First-principles data

A (010) slab of HfZrGe2 (Pmc2_1, #26) (16.0 Å film) was studied in rev-vdW-DF2 (remark: doubtful: it includes the strain energy of another functional's geometry), where its surface energy equals 2.3 J m⁻². Within GW (G0W0 from r2SCAN), SnS (P212121) is found to have a calculated band gap of 1.8 eV. Measurements on SnS (Pnma) find a band gap of 1.01 eV (powder, diffuse reflectance spectroscopy).